orthorhombic In3AlN2Sb2 [Pmm2] was studied in PBEsol, where its volume equals 21.9 A^3/atom.
Within PBEsol, rock-salt ZrN [Fm-3m] is found to have a volume of 11.7 A^3/atom. When ZrN (Fm-3m) is measured, the volume is 11.99 Å³/atom (diffraction).